Calculated properties

At the DFT (PBE) level, the (100) face of alpha-O2Pb (thickness t = 5.1 Å) (remark: doubtful: it includes the strain energy of another functional's geometry) shows a surface energy of 1.14 J/m².
At the DFT (LDA) level, Br substituting for S in Ga2SeS [P-6m2] (12.5% Br) (remark: doubtful: the moment doesn't fit the electron count, so bands are partly filled on this k-mesh) shows a net μ_spin per cell of 0.621 μB and a largest local spin magnetic moment μ_spin of 0.037 μB.
At the optB88-vdW level, Ge2SeTe [Pmc2_1, orthorhombic] (remark: doubtful: it includes the strain energy of another functional's geometry) shows a formation energy of -0.15 eV atom⁻¹.
According to MS2, a neutral germanium antisite on the silicon site (GeSi) in Ge5Si [P2_1, monoclinic] (24-site supercell, μ_Ge at the Ge-rich limit) (remark: doubtful: it includes the strain energy of another functional's geometry) has an E_form of 0.05 eV.
According to PET-MAD-S 1.6 (machine-learned potential), PtAu3Bi2Sn2 [P3m1] (remark: doubtful: the cell and its end members may not have kept one structure) has a Pt2BiSn–Au2BiSn mixing energy (P-6m2 endmembers as reference) of -2.991 meV/atom.
At the DFT (PBE) level, GeLaSn [I-4m2, tetragonal] shows a DOS within ~0.2 eV of EF of 0.446 states/eV per atom.
At the AM05 level, PtRh [P4/mmm, tetragonal] (remark: doubtful: it includes the strain energy of another functional's geometry) shows a ΔE_mix vs. Fm-3m Pt and Fm-3m Rh of -12.16 meV/atom.
According to DFT (PBE), Ag2Cu2Ni8Sb3Sn [I4/mmm, tetragonal] (remark: doubtful: it includes the strain energy of another functional's geometry) has a Ni4AgCuSn2–Ni4AgCuSb2 mixing energy (P4/mmm endmembers as reference) of 1.255 meV/atom.
According to PBE0@PBE, ZnTe [F-43m] has a calculated maximum gap around the Fermi energy of 2.751 eV and a calculated HOMO-LUMO gap of 2.751 eV. Experimentally, it has a band gap of 2.26 eV.
At the DFT (PBEsol) level, a two-dimensional structure of Se3Zr shows a lattice constant a of 3.723 Å, a b-axis lattice constant of 5.355 Å, a mean distance to the closest neighbouring atom of 2.549 Å, a thickness between the outermost atoms of 6.154 Å and a mean interatomic distance between zirconium and its 8 nearest neighbouring atoms of 2.756 Å.
According to LAK, a two-dimensional structure of Bi2Br3Cl3 (remark: doubtful: the cell and its end members may not have kept one structure) has a mixing enthalpy ΔH_mix with respect to BiBr3 and BiCl3 in the same 2D structure of 0.368 meV/atom.
At the MACE-MPA-0 (machine-learned potential) level, Ti2AlGaO6 [R3] shows a bulk elastic modulus of 180 GPa.
At the DFT (PBE) level, a hafnium dopant on a zirconium site (HfZr) in Cl3Zr [P6_3/mcm, hexagonal] (1 out of 6) (remark: doubtful: it includes the strain energy of another functional's geometry) shows a substitution energy of 0.31 eV.
At the DFT (LDA) level, a neutral Al vacancy in Al2AsSb [P-4m2] (32-atom cell, from the pure elements) (remark: doubtful: it includes the strain energy of another functional's geometry) shows an E_form of 3.29 eV.
At the SevenNet-0 (machine-learned potential) level, the (110) surface of MnCoPtNi [Pmm2] (4.3 Å film) shows a surface energy of 1.29 J/m².
At the vdW-DF-C09 level, a two-dimensional structure of Bi2Sb2Se3Te3 [Cm, monoclinic] (1-layer-thick film) (remark: doubtful) shows an E_vac − E_VBM of 5.81 eV.